Crystal; Space group; Case; Functional; Remark; Volume per atom [Å^3/atom]; measured
CdSc₃N; Pm3̄m, no. 221; -; MACE-MPA-0 (machine-learned potential); -; 17.9; -
PdPtCl₆; R3̄, no. 148; -; rev-vdW-DF2; -; 21.3; -
half-Heusler NbIrSn; -; -0.8% biaxial strain parallel to (001); r²SCAN; -; 19.7; -
Sr₂AgAuO₄; C2/m, no. 12; -; LDA; -; 14.8; -
cesium tetrahydroborate; F4̄3m, no. 216; -; LDA; -; 14.6; -
ZnCdTi4O10; Amm2; -; HSE; -; 13.9; -
B2 IrAl; Pm-3m; -; GGA-PBEsol; -; 13.4; -
copper aluminate; Fd3̄m, no. 227; -; r²SCAN; doubtful: the cell's symmetry or starting geometry may have kept it from a lower structure; 9.4; volume 9.33 Å³/atom (diffraction)
Zn2GaAl3O8; R-3m; -1.2% biaxial strain in the (0001) plane; r²SCAN+D4; -; 9.4; -
In₅Ga₂P₅As₂; R3m, no. 160; under an applied pressure of 2 GPa; PET-OMat-S (machine-learned potential); -; 24.9; -
orthorhombic ruthenium diboride; -; +1% biaxial strain parallel to (100); MACE-MPA-0 (machine-learned potential); -; 9.0; unstrained RuB2 (Pmmn): volume 8.97 Å³/atom (diffraction)
orthorhombic bismuth orthovanadate; -; -; r²SCAN; -; 13.3; volume 13.46 Å³/atom (diffraction)
HfZrAl; P6₃/mmc, no. 194; -; r²SCAN; -; 20.1; -
Sr₂IrH₅; I4mm, no. 107; uniaxial strain ε = +2.4% along [001]; mBEEF; -; 14.4; -
LaScInN₃; Imm2, no. 44; -; mBEEF; -; 15.1; -
SnGeSi; P-3m1; -; HSE; -; 25.6; -
Ca₄SeSF₄; Cmmm, no. 65; -; r²SCAN+SOC; -; 17.0; -
Ti3GaC; Cmcm; -2.4% uniaxial strain along [001]; MACE-MPA-0 (machine-learned potential); -; 14.0; -
Sc₄TiO₈; C2/m, no. 12; +0.75% biaxial strain parallel to (010); HSE; -; 12.3; -
MnIrTe; F4̄3m, no. 216; -; HSE; -; 19.5; -
RuCo₂Ni₂; R3̄m, no. 166; +1.6% biaxial strain parallel to (0001); MACE-MPA-0 (machine-learned potential); -; 12.1; -
K₂BaSrI₆; R3, no. 146; -1% biaxial strain parallel to (0001); r²SCAN; -; 50.3; -
GaAl₂N₃; I4/mmm, no. 139; -1.6% biaxial strain parallel to (001); LDA; -; 8.4; -
wurtzite cadmium selenide; P6₃mc, no. 186; under an applied pressure of 2 GPa; Stillinger-Weber (force field); -; 26.7; CdSe (P63mc) at ambient pressure: volume 28.05 Å³/atom (diffraction)
MnP-type tungsten phosphide; Pnma, no. 62; uniaxial strain ε = -2% along [100]; r²SCAN; -; 14.4; unstrained WP (Pnma): volume 14.39 Å³/atom (diffraction)
TaMnFeSn; F4̄3m, no. 216; -; r²SCAN; -; 14.1; -
Ag₂PbCdCl₆; R3, no. 146; -; r²SCAN; -; 26.0; -
BaMgAuGa₂; Imm2, no. 44; -; LDA; -; 22.4; -
ZrIr₂Zn; P4/mmm, no. 123; -; r²SCAN; -; 15.5; -
TbRu₂B₂; I4/mmm, no. 139; uniaxial strain ε = -1.5% along [110]; HSE; -; 14.6; -
Cd₂STe; R3m, no. 160; -; GGA-PBEsol; -; 29.2; -
In5GaN6; P31m; -; GGA-PBEsol; -; 14.7; -